Experiment gives ScSi2 (P6/mmm) a volume of 14.97 Å³/atom (diffraction). With PBEsol, we obtain for scandium disilicide (Cmcm) a volume per atom of 16.2 Å³ per atom.